Calculated properties

Task: estimate the r2SCAN result for the Mn-Fe-Al compound MnFe$_{3}$Al (space group P2$_{1}$/c).
Answer: calculated band gap 0.00 eV

Task: estimate the HSE06 result for Cs$_{2}$Al(NO$_{3}$)$_{5}$ (space group P3$_{1}$21).
Answer: calculated band gap 5.06 eV

Q: What does HSE06 give for SnAs$_{2}$Te$_{4}$ (space group R-3m)?
A: The calculated band gap is 0.42 eV.

Task: estimate the r2SCAN result for the Hf-Co-In compound HfCoIn$_{5}$ (space group P4/mmm).
Answer: calculated band gap 0.00 eV

Q: What does r2SCAN give for the Sr-Mg-Ag compound Sr$_{12}$MgAg$_{5}$ (space group Immm)?
A: The calculated band gap is 0.00 eV.

Q: What does r2SCAN give for the Ca-Pt-Al compound CaPt$_{2}$Al (space group Pmmn)?
A: The calculated band gap is 0.00 eV.

Task: estimate the HSE06 result for CsTlCdCl6 (space group P312).
Answer: calculated band gap 3.74 eV

Task: estimate the r2SCAN result for BiGaWO6 (space group P-31c).
Answer: calculated band gap 1.86 eV

Q: What does HSE06 give for C$_{7}$H$_{6}$ClN$_{5}$ (space group P2$_{1}$/c)?
A: The calculated band gap is 4.69 eV.

Task: estimate the HSE06 result for cesium lithium europium iodide (Cs$_{2}$LiEuI$_{6}$) (space group Fm-3m).
Answer: calculated band gap 0.28 eV

When PbO (P4/nmm) is measured, the band gap is 1.94 eV (300 K, optical absorption).
Q: What does HSE06 give for lead oxide (PbO) (space group Pnma)?
A: The calculated band gap is 2.55 eV.

Q: What does HSE06 give for sodium magnesium tin selenide (Na$_{2}$MgSnSe$_{4}$) (space group C2)?
A: The calculated band gap is 2.36 eV.

Q: What does HSE06 give for ZnInGaSe2S2 (space group P1)?
A: The calculated band gap is 2.54 eV.

Q: What does r²SCAN+rVV10 give for C$_{9}$H$_{7}$Br$_{2}$NO$_{2}$ (space group Cc)?
A: The calculated band gap is 3.59 eV.

Task: estimate the HSE06 result for cesium lanthanum yttrium selenide (Cs$_{3}$La$_{2}$YSe$_{6}$) (space group C2/m).
Answer: calculated band gap 2.82 eV

Experimentally, V4O7 (P-1) has a band gap of 0.15 eV.
Task: estimate the HSE06 result for Magnéli phase V$_{4}$O$_{7}$.
Answer: calculated band gap 1.56 eV

Q: What does r²SCAN+rVV10 give for Cs2ZrI5Br (space group I4mm)?
A: The calculated band gap is 1.99 eV.

Q: What does HSE06 give for Ra$_{2}$PCl (space group R-3m)?
A: The calculated band gap is 1.89 eV.

Q: What does HSE06 give for Rb$_{2}$TiCl$_{5}$F (space group I4mm)?
A: The calculated band gap is 3.42 eV.

Task: estimate the HSE06 result for Y3ScSi2C (space group Immm).
Answer: calculated band gap 0.00 eV

Task: estimate the HSE06 result for LaSbO$_{4}$ (space group I4$_{1}$/a).
Answer: calculated band gap 4.59 eV

Task: estimate the HSE06 result for CsPb2MnBr8 (space group P-1).
Answer: calculated band gap 0.00 eV

Q: What does GW (G0W0 from r²SCAN) give for Mg$_{3}$Se$_{2}$S (space group Cc)?
A: The calculated band gap is 4.84 eV.

Task: estimate the r²SCAN+rVV10 result for CsDySnBr6 (space group P312) (remark: 4f levels left out).
Answer: calculated band gap 3.66 eV